compound	symmetry	system	lab value	theory	remark	result
hexagonal diamond Si	P6_3/mmc	-	highest zone-centre phonon 516 cm⁻¹ (4-layer polytype, powder, Raman at room temperature)	r²SCAN	without LO-TO splitting	highest zone-center phonon frequency 513 cm⁻¹
triclinic MgGaAlTe3Se	P1	at a temperature of 600 K	-	r2SCAN+rVV10	-	cubic forces at classical thermal displacements percent of harmonic 26; four phonon percent of heat carrying phonons scattering 15; tunnelling percent of conductivity 3